Calculated properties

When a neutral Y-on-Ta antisite in Y2Ta2C3 [P-1] (35-atom cell) is calculated with DFT (r2SCAN), the electronic density of states near the Fermi level (within about 0.4 eV) is 0.378 states/eV per atom.
When rhombohedral Cd4HgS4Se [R3m, no. 160] is calculated with Stillinger-Weber (force field), the c44 is 32.55 GPa, the Poisson's ratio (Hill) is 0.256, the polycrystalline longitudinal elastic wave velocity vl is 4.396 km s⁻¹, the shear sound speed (polycrystalline) is 2.517 km s⁻¹ and the Debye temperature (elastic) is 283.1 K.
We ran DFT (PBEsol) on a thin film exposing the (10-10) face of TiV2 (thickness t ≈ 13 Å) and found that its unit cell dimension a is 4.994 angstrom, its cell parameter along the b axis is 7.955 angstrom, its mean nearest-neighbour (NN) spacing is 2.507 angstrom and its thickness d from the bottommost to the topmost atom is 11.27 angstrom.
When a (010)-oriented surface of orthorhombic Ti5Sb [Cmmm, no. 65] (19.5 Å thin film) is calculated with hybrid DFT (HSE06), the electronic density of states near the Fermi level (within about 0.2 eV) is 0.814 states/eV per atom.
We ran MGGAC on an Au-on-Ni substitution (AuNi) (6-fold site) in hexagonal HfNiAl [P-62m, no. 189] (1 in every 9 substituted) and found that its electronic density of states near the Fermi level (within about 0.4 eV) is 0.386 states/eV per atom.
As measured, Cu2O (Pn-3m) has an ionisation energy of 5.15 eV (photoemission threshold). We ran DFT (r2SCAN) on a (101)-oriented surface of tetragonal Cu2O [P43212, no. 96] (10.5 Å thin film) (remark: doubtful: the cells may differ in a second way, such as a distortion that only some of them made, so their differences needn't come from the stated change) and found that its ionization potential (IP) is 5.0 eV.
When Zr [Fm-3m] is calculated with DFT (r2SCAN), the electronic density of states near the Fermi level (within about 0.4 eV) is 1.400 states/eV per atom.
We ran rMS-RPBEl on a (100)-oriented surface of tetragonal CaPt2AlGe [P4/nmm, no. 129] (6.1 Å thin film) and found that its work function φ is 3.8 eV.
We ran hybrid DFT (HSE06) on Re substituting for Nb in GdNbO4 [C2/c] (1 in 4) and found that its calculated energy gap between occupied and unoccupied states is 2.272 eV, its net spin magnetization integrated over the cell is 30 μ_B and its largest local spin magnetic moment μ_spin is 6.952 μ_B.
When Hf substituting for Ta in Mn2Ta2O7 [C2/m] (1 in 6) is calculated with DFT (PBEsol) (remark: not the ground state), the net spin magnetization integrated over the cell is 29 μ_B and the largest local spin magnetic moment μ_spin is 4.152 μ_B.
In the lab, undoped MgF2 (P42/mnm) shows a band gap of 12.4 eV (reflectance). When a Bi-on-Mg substitution (BiMg) in orthorhombic MgF2 [Pbcn, no. 60] (1 in every 8 substituted) is calculated with DD-r2SCANH, the calculated width of the largest electronic gap close to EF is 5.372 eV, the calculated energy gap between occupied and unoccupied states is 5.041 eV, the net spin magnetization integrated over the cell is 1 μ_B and the largest local spin magnetic moment μ_spin is 0.474 μ_B.
When the (11-20) surface of Co2NiCu3 [P3m1] (6.2 Å film) is calculated with vdW-DF-cx, the calculated band-gap energy is 0.0 eV.
We ran DFT-LDA on MoB [Pnma] and found that its electronic density of states near the Fermi level (within about 0.4 eV) is 0.547 states/eV per atom.
We ran DFT (PBEsol) on a Sc-on-Ti substitution (ScTi) in monoclinic TiAg4 [C2/m, no. 12] (1 in every 6 substituted) and found that its electronic density of states near the Fermi level (within about 0.4 eV) is 0.578 states/eV per atom.
We ran DFT (PBEsol) on hexagonal MoRu7 [P-6m2, no. 187] and found that its electronic density of states near the Fermi level (within about 0.2 eV) is 0.866 states/eV per atom, its Voigt–Reuss–Hill shear modulus is 190.2 GPa, its VRH-averaged elastic modulus E is 479.8 GPa, its c11 is 579.9 GPa, its c12 is 220.8 GPa and its c13 is 186.3 GPa.
We ran M05 on tetragonal MgIn2Se4 [P-42m, no. 111] and found that its calculated width of the largest electronic gap close to EF is 3.089 eV and its calculated energy gap between occupied and unoccupied states is 3.089 eV.
When a neutral Ag-on-Ce antisite defect in CeAgAs₂ [P4/nmm, #129] (simulation box of 32 atoms) is calculated with DFT (r2SCAN) (remark: doubtful), the electronic density of states near the Fermi level (within about 0.4 eV) is 0.801 states/eV per atom.
When monoclinic Ta7NbN6 [C2/m, no. 12] is calculated with PET-OMat-S (machine-learned potential), the Voigt–Reuss–Hill shear modulus is 158.4 GPa, the VRH-averaged elastic modulus E is 403.9 GPa, the largest normal-mode wavenumber at the simulation cell's Brillouin-zone center is 620.5 1/cm, the E_mix (ref. Nb4N3 and Ta4N3, both I4/mmm) is -5.101 meV/atom, the Poisson's ratio (Hill) is 0.275 and the polycrystalline longitudinal elastic wave velocity vl is 5.981 km s⁻¹.
When Rb2SrSnTe4 [I-42m] is calculated with DFT (r2SCAN), the atomic volume is 40 Å³ per atom.
We ran DFT (PBEsol) on hexagonal SrZnOTe [P63mc, no. 186] and found that its atomic volume is 23 Å³ per atom.
We ran hybrid DFT (HSE06) on a neutral Ir-on-Zn antisite (IrZn) in rhombohedral SrIrCuZn [R3m, no. 160] (cell size N_atoms = 32) and found that its electronic density of states near the Fermi level (within about 0.4 eV) is 0.362 states/eV per atom.
When a (010)-oriented surface of monoclinic SrCaO4 [C2/m, no. 12] (7.1 Å thin film) is calculated with r2SCAN+D4, the surface formation energy is 0.8 J/m².
When cubic Hf3ZrTi4Mn4Ru4 [P-43m, no. 215] is calculated with DFT (r2SCAN) (remark: doubtful), the E_f is -0.4 eV per atom.
When a (100)-oriented surface of orthorhombic V2Pt3Pd [Cmmm, no. 65] (7.7 Å thin film) is calculated with hybrid DFT (HSE06), the electronic density of states near the Fermi level (within about 0.2 eV) is 0.689 states/eV per atom.